When trigonal intermetallic CoCu2Sn2 (space group P3m1) (pressurized to 16 GPa) is calculated with LDA (VWN), the calculated band gap is 0.0 eV.

When orthorhombic CsBeBr3 (cesium beryllium bromide) (space group Cmc21) is calculated with MS2, the calculated band gap is 5.4 eV.

We ran HSE06 hybrid DFT on orthorhombic BaCaBeSb2 (barium calcium beryllium antimonide) (space group Cmc21) (pressurized to 0.5 GPa) and found that its calculated band gap is 0.6 eV.

In experiments on unstrained SiC (2H, P63mc), the band gap is 3.2 eV. When wurtzite silicon carbide (biaxially strained by +1.5% in the (11-20) plane) is calculated with DD-r2SCANH, the calculated band gap is 3.4 eV.

When KLa2NbO6 (space group C2/m) (-1% biaxial strain in the (001) plane) is calculated with HSEsol, the calculated band gap is 5.2 eV.

We ran TPSS on monoclinic NaTl2TaO4 (sodium thallium tantalum oxide) (space group Cm) and found that its calculated band gap is 3.0 eV.

When rhombohedral Al2SrB2O7 (space group R32) (fixed CaAl2B2O7 cell) is calculated with HSE06 hybrid DFT, the calculated band gap is 6.6 eV.

When rhombohedral intermetallic SrAgNiZn (space group R3m) (fixed SrIrNiZn cell) is calculated with HISS+SOC, the calculated band gap is 0.0 eV.

When cubic intermetallic HfRuFeAl (space group F-43m) is calculated with HSE06 hybrid DFT, the calculated band gap is 0.0 eV.

When hexagonal LaIrSb (lanthanum iridium antimonide) (space group P63/mmc) is calculated with HSE06 hybrid DFT, the calculated band gap is 0.0 eV.

When orthorhombic LaBiGa2O6 (lanthanum bismuth gallium oxide) (space group Imm2) is calculated with RS-DDH+SOC, the calculated band gap is 3.9 eV.

In experiments on CaMoO4 (I41/a), the band gap is 4.76 eV (single crystal, optical absorption edge). When scheelite-type CaMoO4 (space group I41/a) is calculated with HSE06 hybrid DFT, the calculated band gap is 4.9 eV.